Calculated properties

CHGNet 0.3.0 (machine-learned potential) predicts that hexagonal close-packed ruthenium metal has a volume per atom of 14.0 Å3/atom. Experiment gives it a volume of 13.57 Å³/atom (diffraction).
PBE+D4 gives In₂AlP₂As in P3m1, #156 a polycrystalline shear wave velocity of 2.779 km/s and an elastic-constant Debye temperature TD of 316.4 K.
PBE gives CaPdOS in Pmmm, #47 (on the lattice of CaCuOS) a calculated band gap of 0.00 eV.
LDA predicts that CrFeCoSi in F-43m (at 20 GPa) has a magnetic moment per atom of 0.43 Bohr magnetons per atom. In experiments on CrFeCoSi (alloy, Fm-3m) at ambient pressure, the saturation moment per atom is 0.705 μB (saturation magnetization).